First-principles data

compound, space group, case, functional, remark, result, lab value
Ir2 Mg1 Sc4, #166, -, vdW-DF-C09, doubtful: it includes the strain energy of another functional's geometry, formation energy per atom -0.63 eV/atom, -
Cu1 Pd2 W1, #69, -, r²SCAN, -, formation energy per atom 0.13 eV/atom, -
Al1 In1 S4 Sr1, #125, -, PET-OMat-S (machine-learned potential), -, frequency of the lowest Γ-point optical mode (negative values denote imaginary frequencies) 55.15 cm-1, -
Ru1 Se1 Te1 Ti6, #190, -, HSE06, doubtful: it includes the strain energy of another functional's geometry, energy relative to the ordered P-6 structure 19.04 meV atom⁻¹, -
CH7N7O4, #7, -, HISS, doubtful, harmonic average of the effective mass of holes over crystal directions 5.218 m_e, -
PtCoGeSi, P4mm, -, LDA, -, frequency of the lowest Γ-point optical mode (negative values denote imaginary frequencies) 130.9 cm-1, -
Cd1 F3 Na1, #161, [11-20] axis strained uniaxially by -2%, HSE06, -, lattice parameter a 5.772 Å; c-axis lattice parameter 15.35 Å; density 4.390 g/cc; average distance from each atom to its closest neighbor 2.222 Å; shortest Na–X distance (X in the first shell) 2.257 Å; distance from sodium to the furthest atom in its first coordination sphere 2.401 Å, -
TiV3C3, R3m, +1.5% biaxial strain in the (0001) plane, CHGNet 0.3.0 (machine-learned potential), -, ΔE vs. the undeformed cell 4.617 meV atom⁻¹; average of the two in-plane principal stresses (tension taken as positive) 4.556 GPa, -
Au2Ag2Ga, P4/mbm, -, SevenNet-l3i5 (machine-learned potential), -, cell volume per atom 19.3 Å³/atom, -
CuAl2-type FeGe2, -, -, r²SCAN, -, degree of spin polarisation around EF -8.19 %; maximum spin magnetic moment on a single atom 1.965 μB, "ordered moment = 1 μB (for Fe, 4.2 K, approximate)"
Mg2 Mo1 O5, #63, -, MACE-MPA-0 (machine-learned potential), -, cell volume per atom 12.4 Å³/atom, -
Mn1 S2, #186, "(0001) biaxial strain, ε = -1.2%", r2SCAN+rVV10, -, maximum spin magnetic moment on a single atom 3.126 μB; average of the two in-plane principal stresses (tension taken as positive) -1.968 GPa, "unstrained Mn1 S2 (pyrite, Pa-3): ordered moment = 5 μB (for Mn)"
Ge3 Se3 Sn1 Te1, #6, "(001) biaxial strain, ε = +2.4%", r2SCAN+rVV10, -, cell volume per atom 26.8 Å³/atom, -
Bi2 Na1 Pb2 Rb1, #156, -, PBEsol, without LO-TO splitting, highest-frequency Γ mode without LO–TO splitting 143 cm-1, -
Zn2In2S5, R3m, -2.25% biaxial strain in the (11-20) plane, rev-vdW-DF2, -, cell volume per atom 21.7 Å³/atom, unstrained Zn2In2S5 (R3m): volume = 22.00 Å³/atom (diffraction)
S2 Se4 V2 W1, #156, shear strain of +3% between the [11-20] and [1-100] directions, r2SCAN+D3(BJ), -, magnetic moment per atom 0.22 μ_B/atom, -
C40 TiSi2, #180, "(10-10) biaxial strain, ε = -2%", r2SCAN+D3(BJ), -, electronic density of states near the Fermi level (within about 0.2 eV) 0.357 states/eV per atom; ΔE vs. the undeformed cell 15.47 meV atom⁻¹; average of the two in-plane principal stresses (tension taken as positive) -9.416 GPa, -
Ca2SnO4, Fddd, -, AM05, -, calculated band gap 2.49 eV, Ca2SnO4 (Pbam): band gap = 5.05 eV
orthorhombic perovskite YScO3, -, [100] axis strained uniaxially by +0.5%, PBEsol, -, calculated direct band gap 4.457 eV, -
Ba6Cr3O14, P3, on the lattice of Ba6Mo3O14, PBEsol, -, magnetic moment per atom 0.09 μ_B/atom, -
Al1 B1 In1 P3, #44, -, rSCAN, -, harmonic average of the effective mass of holes over crystal directions 0.274 m_e, -
zinc-blende SiGe, -, -, OFR2, -, cell volume per atom 21.1 Å³/atom, -
Ir1 O6 Sc3, #148, "(0001) biaxial strain, ε = +1%", PBEsol, -, cell volume per atom 11.6 Å³/atom, -
S1 Se2 Sn2 Te1 Zn2, #156, P = 4 GPa, optPBE-vdW, -, cell volume per atom 26.1 Å³/atom, -
Fe1 Si2, #64, P = 2 GPa, PBEsol, -, cell volume per atom 12.0 Å³/atom, Fe1 Si2 (Cmce) at ambient pressure: volume = 12.54 Å³/atom (diffraction)
C4H5BrClN3, P-1, -, rVV10, doubtful, CBM effective mass 4.08 m_e, -
Mg1 Sn1 Zn1, #194, lattice parameters set to MgZnGe values, r2SCAN+SOC, -, electronic density of states near the Fermi level (within about 0.2 eV) 0.186 states/eV per atom, -
Br3 C1 F3 Ge1, #12, -, SevenNet-l3i5+D3(BJ) (machine-learned potential), -, cell volume per atom 24.8 Å³/atom, -
Ga1 Pu3, #99, -, PBEsol+SOC, -, magnetic moment per atom 0.00 μ_B/atom, -
Ag2 Ba2 O2 Se1, #71, -, HSE06, -, calculated direct band gap 1.099 eV, -
Mn3 Ni5, #65, -, PBEsol, -, lattice parameter a 6.674 Å; b-axis lattice constant 7.320 Å; c-axis lattice parameter 3.698 Å; density 8.424 g/cc; average distance from each atom to its closest neighbor 2.445 Å; shortest Ni–X distance (X in the first shell) 2.418 Å, -
Pt4 Si3 Sr2, #119, "(100) biaxial strain, ε = -2%", r²SCAN, -, cell volume per atom 19.2 Å³/atom, -